* HfSnS2Se2 (space group P3m1, trigonal), In at the Sn position, 1 in 4: HSE06 calculated highest occupied to lowest unoccupied eigenvalue gap 0.000 eV
* TaNb3P2N2 (space group Pm): PET-OMat-S (machine-learned potential) volume 13.8 Å³/atom
* Ga2AlN3 (space group P3m1, trigonal), (11-20) surface, 6.4 Å film: PBE ionization potential (IP) 5.75 eV
* 2H β-gallium selenide, 2D slab, 3 layers: r2SCAN+D4 (remark: doubtful) conduction-band effective mass 0.33 m_0
* η-AuSn4 (space group Ccce): PBE volume 26.3 Å³/atom; vs experiment: AuSn4 (Aea2): volume = 24.84 Å³/atom (diffraction)
* 2H-GaCuO2 (space group P6_3/mmc, hexagonal), (10-10) surface, 10.5 Å film: PBE calculated band gap 0.57 eV; vs experiment: bulk GaCuO2 (delafossite): optical gap = 3.6 eV (direct absorption edge)
* TiNbB2 (space group Amm2, orthorhombic), neutral B vacancy defect (site 2 of 2), 28-atom cell, from the pure elements: r2SCAN defect formation enthalpy ΔH_f 3.49 eV
* HgZn3S4 (space group Pm, monoclinic), Al at the Zn position (site 1 of 3), under +2% of biaxial strain in the (010) plane ({11-20} on the underlying hexagonal axes), 16.7% Al: PBEsol calculated widest gap in the density of states around E_F 0.744 eV, calculated highest occupied to lowest unoccupied eigenvalue gap 0.000 eV